Computed values

crystal & space group & system & functional & remark & result & experimental value \\
\hline
(10-10)-oriented Al5GaAs6 surface & No. 157 & 6.1 Å thick & PBE & - & mean distance to the nearest neighbour 2.453 Å; distance between the film's outermost nuclei 4.494 Å; shortest distance between two atoms 2.425 Å & - \\
Li2In2SeS3 & No. 5 & point defect V_Se⁰, 48-atom supercell & r2SCAN & - & mean outward shift of the defect site's first shell of neighbours -0.103 Å; largest shift of a host atom 0.564 Å & - \\
Ta2Nb2P3N & No. 5 & - & PBEsol & - & volume 14.4 Å³/atom & - \\
WMoN2 & P63/mmc & Cl substituting for N, 1 in 16 & r2SCAN+SOC & doubtful: it includes the strain energy of another functional's geometry & substitution energy 5.00 eV & - \\
3C-silicon carbide & No. 216 & point defect N_C, 1 out of 27 & HSE06 & doubtful & net spin moment of the cell 0.000 μB; largest spin moment on one atom 0.000 μB & - \\
simple cubic germanium & - & point defect B_i⁰, 32-atom supercell & PBEsol & - & density of states within about 0.4 eV of the Fermi level 0.440 states/eV per atom & - \\
ilmenite-type ZnSnO3 & R-3 & neutral O interstitial, 40-atom cell & HSE06@PBE & - & calculated widest gap near the Fermi level 2.566 eV; calculated gap between filled and empty levels 2.566 eV & undoped ZnSnO3 (R-3): optical gap = 3.7 eV (at an unstated temperature, by optical absorption) \\
GeC (germanium carbide) & - & isolated sheet & PBEsol & - & ionization energy 4.92 eV & - \\
ZrPbH3 & No. 63 & - & TPSS & doubtful: it includes the strain energy of another functional's geometry & formation energy -0.12 eV/atom & - \\
Ge7SnSi2 & No. 44 & - & PW91 & doubtful: it includes the strain energy of another functional's geometry & energy of mixing from Ge7Si3 and Ge7Sn3 in the Cm structure 21.97 meV/atom & - \\
CdHgSTe & No. 160 & - & PBEsol & - & lattice constant a 4.375 Å; lattice constant c 21.48 Å; density 6.615 g/cm³; mean distance to the nearest neighbour 2.602 Å; shortest distance between two atoms 2.510 Å & - \\
Al3GaSb4 & No. 215 & - & PBE & - & highest zone-centre vibration of the computed cell 318.9 cm⁻¹; energy of mixing from GaSb and AlSb in the F-43m structure 2.535 meV/atom & - \\
SiSe2 (silicon diselenide) & No. 72 & point defect Se_Si⁰, 36-atom supercell & HSE06 & - & calculated widest gap near the Fermi level 1.889 eV; calculated gap between filled and empty levels 1.889 eV & undoped SiSe2 (phase not stated): band gap = 2.4 eV \\
InTe (indium monotelluride) & No. 194 & isolated sheet, 2 layers thick & LDA & - & mean electron effective mass 0.12 m_e & - \\
CdTeMoO6 & No. 113 & isolated sheet, layer number N = 1 & r2SCAN+D3(BJ) & - & cleavage energy 0.56 J/m2 & - \\
Hf4TiS10 & C2/m & - & PBE+D3(BJ) & - & mean electron effective mass 0.76 m_e & - \\